| Formula | Symmetry | observed | Functional | Remark | Highest zone-center phonon frequency [cm-1] |
|---|---|---|---|---|---|
| MgWO<sub>4</sub> | I4<sub>1</sub>/a, #88 | MgWO4 (P2/c): highest zone-centre phonon = 917 cm⁻¹ (Raman spectroscopy) | r²SCAN | without LO-TO splitting | 901 |